HSE12 predicts that Ru7Co in Fm-3m (+1.6% biaxial strain in the (001) plane) has a V/N of 13.1 Å³ per atom.
HSEsol predicts that rhombohedral Cd<sub>2</sub>RhAl<sub>3</sub> in R-3m, rhombohedral (under 10 GPa) has a V/N of 15.4 Å³ per atom.
DFT (PBEsol) predicts that monoclinic LaZnSi<sub>2</sub> in P2<sub>1</sub>/m, monoclinic has a V/N of 19.3 Å³ per atom.
r2SCAN+rVV10 gives rhombohedral HgSnSeTe in R3m, rhombohedral a V/N of 26.9 Å³ per atom.
DFT (PBEsol) gives tetragonal ordered Cd<sub>0.4</sub>Hg<sub>0.6</sub>Te in I-4m2, tetragonal a V/N of 34.5 Å³ per atom.
BEEF-vdW predicts that trigonal La<sub>2</sub>Y<sub>3</sub>LuO<sub>9</sub> in P3m1, trigonal has a V/N of 14.8 Å³ per atom.
DFT (PBEsol) gives tetragonal LaGa<sub>6</sub>Al in P4/mmm, tetragonal (uniaxially strained by +1% along [110]) a V/N of 19.8 Å³ per atom.
r2SCAN meta-GGA gives tetragonal BeCu<sub>2</sub>I<sub>4</sub> in I-42m, tetragonal a V/N of 29.7 Å³ per atom.
DFT-LDA predicts that L12 SnNi3 in Pm-3m has a V/N of 12.0 Å³ per atom. As measured, it has a volume of 13.03 Å³/atom (diffraction).
DFT (PBEsol) predicts that rhombohedral Co<sub>4</sub>ZnGa<sub>3</sub> in R-3m, rhombohedral has a V/N of 11.4 Å³ per atom.
r2SCAN meta-GGA predicts that β-NiMn (uniaxially strained by +2% along [001]) has a V/N of 12.5 Å³ per atom. Experiment gives unstrained NiMn (Pm-3m) a volume of 13.23 Å³/atom (diffraction).
DFT (PBEsol) predicts that tetragonal AgInSe<sub>2</sub> in P4<sub>2</sub>/m, tetragonal (uniaxially strained by -1% along [100]) has a V/N of 31.7 Å³ per atom. As measured, unstrained AgInSe2 (I-42d) has a volume of 27.27 Å³/atom (diffraction).
r2SCAN meta-GGA gives tetragonal SrLa<sub>2</sub>Te<sub>2</sub>F<sub>4</sub> in I4/mmm, tetragonal (uniaxially strained by +1% along [001]) a V/N of 21.3 Å³ per atom.
BEEF-vdW gives tetragonal Ba<sub>3</sub>GeS<sub>4</sub> in P4/mmm, tetragonal a V/N of 31.1 Å³ per atom.
PET-OMat-S (machine-learned potential) predicts that triclinic V<sub>2</sub>AgO<sub>6</sub> in P-1, triclinic (under 6 GPa) has a V/N of 11.5 Å³ per atom.
r2SCAN meta-GGA gives tetragonal MnPtRh<sub>2</sub> in P4/mmm, tetragonal (under 2.5 GPa) a V/N of 14.0 Å³ per atom.